DFT results

Task: estimate the r²SCAN result for Sn4CaSe3S2 in Cm.
Answer: volume 26 Å³ per atom

Q: What does r²SCAN give for hexagonal iron germanide (biaxial ε_∥ = -1.5%, (10-10) plane)?
A: The volume is 14 Å³ per atom.
Experiment gives unstrained FeGe (P213) a volume of 12.89 Å³/atom (diffraction).